Task: estimate the PET-MAD-S 1.6 (machine-learned potential) result for TiZrHfN3 [P3m1] (remark: without LO-TO splitting).
Answer: highest-frequency Γ mode without LO–TO splitting 538 cm⁻¹

Task: estimate the PET-OMat-S (machine-learned potential) result for VErO3 [Pm-3m] (remark: without LO-TO splitting).
Answer: highest-frequency Γ mode without LO–TO splitting 756 cm⁻¹

Q: What does PET-OMat-S (machine-learned potential) give for Ni2PtVSi4 [Pm] (remark: without LO-TO splitting)?
A: The highest-frequency Γ mode without LO–TO splitting is 414 cm⁻¹.

Q: What does PET-OMat-S (machine-learned potential) give for Ga3NPAs [P3m1] (remark: without LO-TO splitting)?
A: The highest-frequency Γ mode without LO–TO splitting is 535 cm⁻¹.

Q: What does LDA give for B2NP [R3m] (+1% biaxial strain in the (0001) plane) (remark: without LO-TO splitting)?
A: The highest-frequency Γ mode without LO–TO splitting is 1002 cm⁻¹.

Q: What does GGA-PBE give for rock-salt titanium mononitride [Fm-3m] (external pressure of 3 GPa) (remark: without LO-TO splitting)?
A: The highest-frequency Γ mode without LO–TO splitting is 518 cm⁻¹.

Task: estimate the LDA result for ordered Si0.5Ge0.5 [R-3m] (under biaxial strain of -0.5% in the (11-20) plane) (remark: without LO-TO splitting).
Answer: highest-frequency Γ mode without LO–TO splitting 485 cm⁻¹
As measured, Si0.5Ge0.5 (diamond-type random alloy, Fd-3m) has a highest zone-centre phonon of 490 cm⁻¹ (film, 300 K, Raman scattering).

Q: What does GGA-PBEsol give for ordered Sc0.5In0.5N [P4/mmm] (ε_[001] = +0.75%, uniaxial) (remark: without LO-TO splitting)?
A: The highest-frequency Γ mode without LO–TO splitting is 493 cm⁻¹.

Q: What does PBE+D3(BJ) give for GaInPSb [R3m] (remark: without LO-TO splitting)?
A: The highest-frequency Γ mode without LO–TO splitting is 331 cm⁻¹.

Q: What does SevenNet-0+D3(BJ) (machine-learned potential) give for Li3SrScTe4 [P-43m] (remark: without LO-TO splitting)?
A: The highest-frequency Γ mode without LO–TO splitting is 342 cm⁻¹.

Task: estimate the RPBE result for NbN [Fm-3m] (remark: without LO-TO splitting).
Answer: highest-frequency Γ mode without LO–TO splitting 361 cm⁻¹

Q: What does GGA-PBEsol give for NbSiC2 [P3m1] (remark: without LO-TO splitting)?
A: The highest-frequency Γ mode without LO–TO splitting is 776 cm⁻¹.